DFT results

[PBEsol+D3] ordered InSe0.5S0.5 in P6_3mc, #186: lowest optical phonon at the zone centre (negative if imaginary) = 23.76 cm⁻¹
[DFT-LDA] N5 Nb4 in I4/m, #87 (remark: doubtful: it includes the strain energy of another functional's geometry): formation energy = -1.7 eV/atom
[DFT (PBE)] Ag1 Cl6 In1 K2 in Fm-3m, #225: shear modulus (Hill average) = 6.55 GPa, Young's modulus (Hill average) = 18.18 GPa, elastic constant C11 = 42.47 GPa, elastic constant C12 = 19.01 GPa, elastic constant C44 = 4.35 GPa
[DFT-LDA] ordered Mg0.4Cd0.2Hg0.4Te in I-4m2, #119, +3% biaxial strain in the (110) plane: hole mass (harmonic mean over directions) = 0.112 m_e, energy relative to the unstrained cell = 6.663 meV/atom, mean in-plane stress, positive in tension = 1.063 GPa
[DFT (PBE)] molybdenum monophosphide in I4_1md, #109: volume = 15 Å³/atom; vs experiment: MoP (P-6m2): volume 14.35 Å³/atom (diffraction)
[PBE+U] Co2 Li2 O3 in P4_32_12, #96: volume = 11 Å³/atom
[PET-OMAD-S (machine-learned potential)] In3 N6 Sc2 Y1 in Imm2, #44: formation energy = -0.9 eV/atom
[DFT (PBE)] C2 Pb1 Si1 in P6_3mc, #186: volume = 15 Å³/atom
[DFT (PBE)] Cu1 Ga1 O8 W2 in P2, #3, -3% biaxial strain in the (001) plane: mean electron effective mass = 1.26 m_e
[DFT (PBE)] 6H-carborundum, started as P63mc (form 2) (remark: doubtful: it includes the strain energy of another functional's geometry): formation energy = -0.2 eV/atom; vs experiment: formation enthalpy -65.2 kJ/mol (6H, 298 K)
[DFT (PBE)] Ge2 Ni2 Sr1 in I4/mmm, #139: volume = 18 Å³/atom
[r2SCAN meta-GGA] Cd2CoGeO5 in P21: net magnetic moment = 0.3 μB/atom
[DFT-LDA] macedonite (lead titanium oxide), -1% biaxial strain in the (001) plane: calculated band gap = 1.5 eV
[DFT (PBEsol)] ordered SrZr0.5Ti0.5O3 in Pmm2, #25: lattice constant a = 4.009 Å, lattice constant b = 7.954 Å, lattice constant c = 4.106 Å, density = 5.204 g/cm³, mean distance to the nearest neighbour = 2.079 Å
[MACE-MPA-0 (machine-learned potential)] Nb1 S4 V1 in P-6m2, #187 (remark: doubtful: it includes the strain energy of another functional's geometry): formation energy = -0.9 eV/atom
[DFT (PBEsol)] Fe6 Ni1 Pt1 in P4/mmm, #123, -1% biaxial strain in the (001) plane: lattice constant a = 3.858 Å, lattice constant c = 6.330 Å, density = 10.38 g/cm³, mean distance to the nearest neighbour = 2.469 Å, shortest distance from Fe to its first shell of neighbours = 2.442 Å, longest distance from Fe to its first shell of neighbours = 3.165 Å